Cu2ZnGeTe4 (space group I-4) | DFT (PBEsol) | lowest optical phonon at the zone centre (negative if imaginary): 53.06 cm⁻¹ | mean lattice thermal conductivity at 300 K: 10.44 W/(m K) | lattice thermal conductivity across the c axis at 300 K: 10.71 W/(m K) | lattice thermal conductivity along the c axis at 300 K: 9.904 W/(m K) | mean lattice thermal conductivity at 300 K with a single isotope of each element: 10.72 W/(m K) [lab value: thermal conductivity = 3.8 W/(m K) (295 K, less the electrons' part, lattice part)]